* Mg24Al15SbN32 in P1, no spin: r²SCANh formation energy -1.06 eV per atom
* wolframite-type ScTaO4: r2SCAN electronic permittivity by r2SCAN 4.66
* Ba2InI in Cmcm: HSE06 computed band gap 0.00 eV
* Mo2Te3Se in P63/mmc, No. 194: DD-RSH-CAM with spin-orbit coupling computed band gap 1.11 eV
* GeAs4Se7 in P-3m1, No. 164: vdW-DF-cx density 5.71 g/cm³, energy above competing phases 2 meV/atom
* CaBi3O6 in C2/c, No. 15: G0W0@r²SCAN computed band gap by G0W0 2.22 eV
* Na2TiTeO6 in R3, No. 146: r²SCAN+rVV10 shear modulus 46 GPa, Young's modulus 117 GPa
* NbSe2 in Pmmn: r²SCAN+rVV10 exfoliation energy 24.34 meV/Å²
* Sr2Pb3O8 in C2/m, (31-1) surface: DD-RSH-CAM, as a correction to r²SCAN (remark: about 2.6 eV less on a face of like energy) electron affinity by DD-RSH-CAM 4.40 eV, ionisation energy by DD-RSH-CAM at the most stable face 8.07 eV
* CsCl-type RhAl: r2SCAN elongation of the equilibrium shape 1, flatness of the equilibrium shape 1, mean surface energy of the equilibrium shape 2.01 J/m², formation energy of a 5 nm particle -0.950 eV per atom, sphericity of the equilibrium shape 0.92
* YF3 in P-3c1, No. 165, Ca substitutional on Y: the study of a defect in DD-RSH-CAM (with r²SCAN's lattice and size correction) defect's donor level by DD-RSH-CAM, below the conduction-band bottom 10.86 eV, defect's acceptor level by DD-RSH-CAM, above the valence-band top 3.29 eV, defect's deepest level by DD-RSH-CAM, from the nearer band edge 3.29 eV
* Nd2MgNi2 in P4/mbm, (201) surface, no spin: r2SCAN work function 3.05 eV
* BaLu2O4 in Cmcm, No. 63: r2SCAN density 8.72 g/cm³, energy above competing phases 45 meV/atom, cohesive energy 6.68 eV/atom
* ScIrAl in Pnma, No. 62, (210) slab: r2SCAN work function 4.02 eV
* wolframite-type MgMoO4, (010) slab: r2SCAN surface energy 0.58 J/m²
* Nb3Ga in P42/n, No. 86: r²SCAN+rVV10 volume 17.4 Å³ per atom; vs expt.: Nb3Ga (Pm-3n): volume = 17.21 Å³/atom (diffraction)